First-principles data

Task: estimate the SevenNet-l3i5 (machine-learned potential) result for Cd$_2$Zn$_2$SeTe$_3$ (R3m).
Answer: B$_0$ 41 GPa

Q: What does HSE06@PBE give for the (100) surface of orthorhombic ZnGeN2 (Pna21) (8.2 Å film)?
A: The electron affinity χ is 4.1 eV.

Q: What does r²SCAN give for the (100) surface of Pt3Ni4 (C2/m) (5.3 Å film) (remark: doubtful: it includes the strain energy of another functional's geometry)?
A: The E$_{surf}$ is 2.3 J/m2.

Task: estimate the PBE result for ordered Si$_{0.5}$Ge$_{2.5}$N$_4$ (I$\bar{4}$) (remark: doubtful).
Answer: harmonic average of the effective mass of holes over crystal directions 1.495 m0

Q: What does PBEsol give for Ag$_2$CoSn (F$\bar{4}$3m)?
A: The unit-cell edge length a is 6.354 Å, the mass density is 10.19 g/cm3, the mean nearest-neighbour (NN) spacing is 2.751 Å and the minimum distance between any two atoms is 2.751 Å.

Q: What does MACE-MPA-0+D3(BJ) (machine-learned potential) give for LiO4I (I41/a) (remark: doubtful: it relaxed to a cell whose proportions differ from the given one's by over 8%)?
A: The mean atomic volume is 13 Å3/atom.
Measurements on LiO4I (P21/c) find a volume of 14.40 Å³/atom (diffraction).

Q: What does r²SCAN give for TaMoC$_2$ (P$\bar{6}$m2)?
A: The DOS within ~0.4 eV of E$_F$ is 0.482 states/eV per atom.

Task: estimate the LAK result for the point defect Mn$_\text{Li}$ (site 2 of 2) in Li$_2$ZrTeO$_6$ (R3) (on 1 of 8 sublattice sites) (remark: doubtful: the moment doesn't fit the electron count, so bands are partly filled on this k-mesh).
Answer: net magnetic moment of the simulation cell (spin only) 0.894 μ_B and max. atomic spin moment m$_s$ 0.897 μ_B

Task: estimate the r²SCAN result for a (001)-oriented ordered Ge$_{0.5}$Si$_{0.5}$O$_2$ surface (P2$_1$) (film thickness 14.1 Å).
Answer: E$_{surf}$ 1.7 J/m2

Q: What does r2SCAN+D4 give for copper monoxide (P4$_2$/mmc) ((001) biaxial strain, ε$_∥$ = +1%)?
A: The DOS within ~0.4 eV of E$_F$ is 0.569 states/eV per atom.

Q: What does PET-OMat-S (machine-learned potential) give for a (11$\bar{2}$0)-oriented FePtNi surface (P3m1) (film thickness 6.6 Å)?
A: The E$_{surf}$ is 2.2 J/m2.

Q: What does PBEsol give for a (11$\bar{2}$0)-oriented GaAl$_2$As$_2$P surface (P3m1) (film thickness 7.9 Å)?
A: The computed direct band gap is 1.371 eV.